formula  symmetry  system  observed  functional  remark  result
ScNiSi  Imma  -  -  AM05  -  electronic DOS in a window of about ±0.4 eV centered on the Fermi energy 0.703 states/eV per atom
tungsten hemiboride  I4/mcm  substitutional Se impurity at the B site, 1 of 8 replaced  -  r2SCAN  -  electronic DOS in a window of about ±0.4 eV centered on the Fermi energy 0.524 states/eV per atom
YAu2Si2  I4/mmm  Sb substituting for Si, 1 in 10  -  rMS-RPBEl  doubtful: it includes the strain energy of another functional's geometry  ΔE_sub 0.88 eV
RbO4I  I41/a  -  volume = 19.04 Å³/atom (diffraction)  r2SCAN  -  average volume per atom 18.9 Å³/atom
CsTiTe2  C2/c  neutral missing Ti atom, 32-atom simulation cell, with respect to the elemental phases  -  PET-OMat-S+D3(BJ) (machine-learned potential)  -  defect formation energy 1.11 eV
La3Ni3Ge2  Cmcm  (110) surface, 7.8 Å film  -  r²SCAN+rVV10  -  electronic DOS in a window of about ±0.2 eV centered on the Fermi energy 0.678 states/eV per atom
ordered InGaS1.5Te1.5  -  substitutional Se impurity at the S site (site 1 of 3) in a sheet, 1 of 6 replaced  -  LDA  -  computed occupied-unoccupied gap 0.192 eV
NiCu2  P-3m1  neutral missing Ni atom, 27-atom simulation cell, Cu-rich chemical potentials  -  HSE06  doubtful: it includes the strain energy of another functional's geometry  defect formation energy -0.91 eV
Na2H4AlO4Cl  P4/nmm  neutral Al vacancy, 48-atom cell, from the pure elements  -  r2SCAN  doubtful: the cell isn't fully relaxed  defect formation energy 9.28 eV
Ti3Ni4  R-3  substitutional La impurity at the Ti site, 1 of 12 replaced  -  r2SCAN  -  electronic DOS in a window of about ±0.4 eV centered on the Fermi energy 0.720 states/eV per atom
Al3PAsSb  C2221  (1 1 0)-oriented surface, 11.0 Å slab  -  HSEsol  -  ionization potential 4.52 eV
AlB2-type CrB2  P6/mmm  P substituting for B, 25% P  -  PBEsol  -  electronic DOS in a window of about ±0.4 eV centered on the Fermi energy 0.716 states/eV per atom; spin polarisation near the Fermi level -0.07 %; net spin magnetisation per cell 0.234 Bohr magnetons; highest spin magnetic moment among all atomic sites 0.116 Bohr magnetons
ordered Ga0.875Al0.125As0.25Sb0.75  Pm  neutral missing Sb atom (site 5 of 6), 32-atom simulation cell, with respect to the elemental phases  -  vdW-DF-cx  doubtful: it includes the strain energy of another functional's geometry  defect formation energy 2.19 eV
Ta3WSe8  Cm  two-dimensional structure, thickness of 2 layers  -  HISS  -  electronic DOS in a window of about ±0.2 eV centered on the Fermi energy 0.309 states/eV per atom
Ag3Br2Cl3  Cm  -  -  r2SCAN  -  E_f -0.54 eV atom⁻¹
L10 AuCu  -  (1 0 1)-oriented surface, 15.5 Å slab  -  r2SCAN  -  average nearest-neighbor distance ⟨dNN⟩ 2.672 Å; vertical distance between the film's topmost and bottommost nuclei 13.53 Å; min. internuclear distance 2.655 Å